First-principles data

Zr2PbC (space group P63/mmc), neutral Zr-on-Pb antisite, 32-atom cell, from the pure elements; PBEsol (remark: doubtful); defect formation energy 1.40 eV
tetragonal Cu$_2$HgSnS$_4$ (space group I$\bar{4}$2m); PBEsol; average volume per atom 21.0 Å3/atom
tetragonal Sr$_2$NbO$_4$ (space group I4/mmm), point defect $\mathrm{Zr_{Nb}}$, 1 of 5 replaced; r2SCAN; density of states N(E) averaged over approximately E$_F$ ± 0.4 eV 0.301 states/eV per atom
trigonal CuBi$_4$Te$_7$ (space group P$\bar{3}$m1), point defect $\mathrm{Sn_{Bi}}$ (site 2 of 2), 1 of 12 replaced; r²SCAN+D3(BJ); density of states N(E) averaged over approximately E$_F$ ± 0.4 eV 0.464 states/eV per atom
monoclinic Ta$_2$NbMo$_2$S$_{10}$ (space group Cm), two-dimensional (2D) nanosheet, 1-layer; r²SCAN+D3(BJ); density of states N(E) averaged over approximately E$_F$ ± 0.2 eV 0.370 states/eV per atom
Ni4CuSe8 (space group F-43m), (001) surface, 14.8 Å film; HSE12; calculated band-gap energy 0.00 eV
tetragonal Cu$_8$Ge (space group I4/mmm); PBEsol; formation energy from the elements -0.02 eV per atom
tetragonal Ti$_2$Mo$_2$Rh (space group I4/mmm); PBEsol; calculated band-gap energy 0.00 eV
tetragonal Co$_2$PtTe$_4$ (space group I4$_1$/amd), point defect $\mathrm{P_{Te}}$, 1 of 16 replaced; BEEF-vdW; density of states N(E) averaged over approximately E$_F$ ± 0.4 eV 0.498 states/eV per atom
monoclinic Li$_4$NbSnF$_{12}$ (space group C2/m); PBEsol; formation energy from the elements -2.87 eV per atom
Y2NiN2 (space group I4/mmm), (001) surface, 11.9 Å film; r2SCAN; electron work function 2.39 eV
orthorhombic IrGe$_4$ (001) (space group Ccce), slab thickness = 11.4 Å; r2SCAN; density of states N(E) averaged over approximately E$_F$ ± 0.2 eV 0.407 states/eV per atom
orthorhombic Fe$_2$Rh$_2$Pt$_5$ (010) (space group Fmmm), slab thickness = 11.4 Å; r2SCAN; electron work function 5.02 eV
tetragonal Cs$_2$In$_3$ (space group I4/mmm); LDA+SOC; average volume per atom 36.8 Å3/atom [measured: Cs2In3 (I-4m2): volume 39.42 Å³/atom (diffraction)]
monoclinic Sr$_2$AuIn$_3$ (space group Cm); HSEsol; density of states N(E) averaged over approximately E$_F$ ± 0.4 eV 0.399 states/eV per atom
hexagonal CaCu$_2$Ge (space group P6$_3$/mmc); OFR2; calculated band-gap energy 0.00 eV
orthorhombic Ca$_3$Ir$_2$Zn$_3$ (space group Cmcm); HSE06; density of states N(E) averaged over approximately E$_F$ ± 0.4 eV 0.310 states/eV per atom
trigonal ordered Cd$_{0.25}$Zn$_{0.75}$S$_{0.625}$Se$_{0.375}$ (space group P3m1), neutral point defect $\mathrm{Zn_{i}}$, 48 atoms per supercell, pure elements as reference; HSE06 (remark: doubtful: it includes the strain energy of another functional's geometry); defect formation energy 3.36 eV
monoclinic HfSn$_3$S$_6$Se$_2$ (space group Pm), neutral point defect $\mathrm{V_{Sn}}$ (next to 2 S and 4 Se), supercell of 24 atoms; HSE06+D3(BJ); calculated ε(lowest unoccupied) − ε(highest occupied) 0.000 eV
tetragonal BaMgGa$_3$ (100) (space group I$\bar{4}$m2), slab thickness = 13.5 Å; PBEsol; surface energy 0.84 J m⁻²
CaMgGa2Al, (100) film, about 11 Å thick, with Ge for the outermost Al; HSE06; density of states N(E) averaged over approximately E$_F$ ± 0.2 eV 0.341 states/eV per atom
Rb2AcOsO6 (space group Fm-3m), (110) surface, 12.3 Å film; HSE06 (remark: doubtful: it includes the strain energy of another functional's geometry); surface energy 0.70 J m⁻²
CuSO4 (space group P21/m); rev-vdW-DF2 (remark: not the ground state); largest single-site spin moment (m$_{max}$) 0.582 μB [measured: CuSO4 (Pnma): ordered moment 1 μB (powder, for Cu, neutron diffraction)]
orthorhombic CaRh$_2$B$_2$ (010) (space group Fddd), slab thickness = 4.6 Å; r²SCAN+SOC; density of states N(E) averaged over approximately E$_F$ ± 0.2 eV 0.412 states/eV per atom
orthorhombic SrSbO$_2$Cl (space group Cmcm); r2SCAN; calculated largest spacing between adjacent energy levels near the Fermi level 3.563 eV; calculated ε(lowest unoccupied) − ε(highest occupied) 3.563 eV
tetragonal TiNb$_4$Mo$_5$ (110) (space group P4/mmm), slab thickness = 4.5 Å; HSE06 (remark: doubtful: it includes the strain energy of another functional's geometry); surface energy 2.79 J m⁻²
PdNiCu2 (space group R-3m), (10-10) surface, 6.0 Å film; PBEsol; magnetic moment 0.12 μB/atom
trigonal Ag$_6$Mo$_2$O$_7$F$_3$Cl (space group P3m1), neutral point defect $\mathrm{V_{F}}$, supercell of 38 atoms; r2SCAN; calculated largest spacing between adjacent energy levels near the Fermi level 1.678 eV; calculated ε(lowest unoccupied) − ε(highest occupied) 0.000 eV
Mn8Co (space group I4/mmm); PBEsol+DMFT (remark: not the ground state); largest screened d-shell local moment in the paramagnetic phase 0.660 μB; largest instantaneous d-shell magnetic moment 2.120 μB; effective mass enhancement 1.763
γ-GaSe (space group R3m), Hf substituting for Ga (site 2 of 2), 1 in 14; r²SCAN+D3(BJ); a-axis length 3.788 angstrom; lattice parameter c 23.84 angstrom; mean dopant-site bond length (CN = 4) 2.585 angstrom; per-atom volume change ΔV/V$_0$ 0.641 %
ZnIn2 (space group Fm-3m), Hg substituting for In, 1 in 16; r2SCAN; substitution energy 0.12 eV
rhombohedral Li$_2$CaPbCl$_6$ (space group R3), neutral point defect $\mathrm{Pb_{Li}}$ (site 2 of 2), supercell of 30 atoms; LDA; net spin magnetisation per cell 1 μB; largest single-site spin moment (m$_{max}$) 0.385 μB